Calculated properties

LDA predicts that Fe6ZnGa in P2/m, #10 has a volume of 11.3 Å^3/atom.

r2SCAN gives TiNbCN in Cm, #8 a density of states N(E) averaged over approximately EF ± 0.4 eV of 0.330 states/eV per atom.

PET-OMat-S (machine-learned potential) predicts that Ga4NAs2Sb in Pmm2, #25 has a K0 of 63 GPa.

PBE predicts that Sn4SSeTe2 in Pmm2, #25 has a minimum optical phonon frequency ω_min at the Γ point (imaginary modes negative) of -96.05 cm⁻¹.

PBE gives GaAs (under an applied pressure of 4 GPa) (remark: doubtful) a mean clamped-ion dielectric constant of 14.52. Experiment gives GaAs (F-43m) at ambient pressure an electronic permittivity of 10.9 (300 K).

HSE06 gives TiSiC2 in P3m1, #156 (ordering with P3m1 symmetry, 38% of pairs unlike) (remark: doubtful: it includes the strain energy of another functional's geometry) a total energy minus that of the P3m1 configuration in which 25% of pairs are unlike of 19.89 meV atom⁻¹.

PBE gives Al4Ga3As7 in R3m, #160 (under +2.25% shear between [1-100] and [0001]) a calculated Eg of 0.74 eV.

PBE predicts that Sn2GeSeTe2 in P3m1, #156 has a cell length a of 4.339 Å, a unit-cell parameter c of 11.00 Å, a mass density of 5.965 g cm⁻³, a mean nearest-neighbour (NN) spacing of 2.947 Å, a shortest Sn–X distance (X in the first shell) of 2.895 Å and a distance from Sn to its farthest first-shell neighbor of 3.372 Å.

optB88-vdW predicts that ordered Sn0.25Ge0.75S in Pm, #6 (remark: without LO-TO splitting) has a maximum zone-center phonon frequency (no LO-TO splitting) of 301 cm⁻¹.

r2SCAN gives ScMo2Cr in P2/m, #10 a density of states N(E) averaged over approximately EF ± 0.2 eV of 0.956 states/eV per atom and a Fermi-surface average of vF of 3.748 10⁵ m/s.

r2SCAN predicts that CdZn2O3 in Cm, #8 (under +2.25% shear between [100] and [010]) has a mean nearest-neighbour (NN) spacing of 2.005 Å, a shortest Cd–X distance (X in the first shell) of 2.169 Å and a distance from Cd to its farthest first-shell neighbor of 2.208 Å.

revPBE predicts that Na2VAlO4 in C2/m, #12 (ferromagnetically ordered) has a density of states N(E) averaged over approximately EF ± 0.4 eV of 0.284 states/eV per atom, a spin polarisation near the Fermi level of 99.63 % and a maximum site-projected spin moment of 1.499 μB.

r2SCAN gives SrMnSbF in P4/nmm a cell length a of 4.325 Å, a unit-cell parameter c of 9.480 Å, a mass density of 5.305 g cm⁻³, a mean nearest-neighbour (NN) spacing of 2.631 Å, a shortest Mn–X distance (X in the first shell) of 2.741 Å and a distance from Mn to its farthest first-shell neighbor of 3.058 Å.

GW (G0W0 from PBE) predicts that Mg2Si in Fm-3m, #225 has a calculated Eg of 0.54 eV. In the lab, Mg2Si (Fm-3m) shows a band gap of 0.77 eV (extrapolated to 0 K).

GFN1-xTB (tight binding) gives WMoS3Se in Cm, #8 (+3% equibiaxial strain in (100)) a volume of 18.4 Å^3/atom.

r2SCAN+rVV10 predicts that α-SnO in P4/nmm, #129 (initial structure: P4/nmm) has a formation energy from the elements of -1.45 eV/atom. As measured, it has a formation enthalpy of -68.4 kcal/mol (single crystal, 298 K).